Calculated properties

Ba3CaPt2 (space group R3m) by r2SCAN → calculated band gap 0.00 eV
YGaTe2 (space group R-3m) by r2SCAN → calculated band gap 0.17 eV
Ca2ZnAl3 (space group R-3m) by r2SCAN → calculated band gap 0.00 eV
SnGe (space group P6_3mc) by HSE06+D3 → calculated band gap 0.18 eV
Tl2BaSe2 (space group R-3m) by r2SCAN+rVV10 → calculated band gap 1.76 eV
SnGeO3 (space group C2/m) by HSE06 → calculated band gap 3.38 eV
parapierrotite (TlSb5S8) by r2SCAN+rVV10 → calculated band gap 1.75 eV
LuTi2O5Cl (space group Cm) by r2SCAN → calculated band gap 3.40 eV
InSCl (space group P2_1/m) by r2SCAN+rVV10 → calculated band gap 2.27 eV
KCd4As3 (space group R-3m) by HSE06 → calculated band gap 0.08 eV
monoclinic zinc tungsten oxide by DD-r2SCANH with spin-orbit coupling → calculated band gap 5.01 eV
TiNbSbO6 (space group C2) by HSE06 → calculated band gap 3.33 eV
Tl2HgS2 (space group Pbam) by r2SCAN+rVV10 → calculated band gap 1.04 eV
KTiSbO5 (space group Cc) by r2SCAN → calculated band gap 2.99 eV
NaLi3S2 (space group P2_1/m) by HSE06 → calculated band gap 4.74 eV
digallium trisulfide (space group R-3m) by r2SCAN+rVV10 → calculated band gap 0.51 eV [observed: Ga2S3 (monoclinic, Cc): band gap 3.05 eV (single crystal, 300 K, thermoreflectance)]
Li5Pt4Bi4 (space group P-43m) by r2SCAN+rVV10 → calculated band gap 0.00 eV
Lu4AgC2I (space group P-6m2) by r2SCAN+rVV10 → calculated band gap 0.00 eV
Be2Al2S5 (space group P1) by r2SCAN → calculated band gap 3.45 eV
Cs2Sn2O3 (space group C2/c) by HSE06 → calculated band gap 1.70 eV
PbMgF4 (space group Cmc2_1) by r2SCAN+rVV10 → calculated band gap 5.43 eV
Pb6O(BO3)3F (space group Pbcm) by HSE06 → calculated band gap 3.85 eV
KAlHF3 (space group P4bm) by HSE06 → calculated band gap 7.45 eV
Hg3Ge3Si5O17 (space group P1) by HSE06 → calculated band gap 3.19 eV